Computed values

According to r2SCAN+rVV10, Al2O2Se in I4/mmm, tetragonal has an average volume per atom of 12.2 Å^3/atom.
Measurements on Si2Sr (P4132) find a volume of 23.26 Å³/atom (diffraction). According to SevenNet-0 (machine-learned potential), alpha-Si2Sr has an average volume per atom of 23.6 Å^3/atom.